C3BiH9 (P-1): calculated and measured properties

Volume
- lab: 11.32 Å³/atom (150 K, diffraction)
- calculated, r2SCAN+rVV10: 10.37 Å³/atom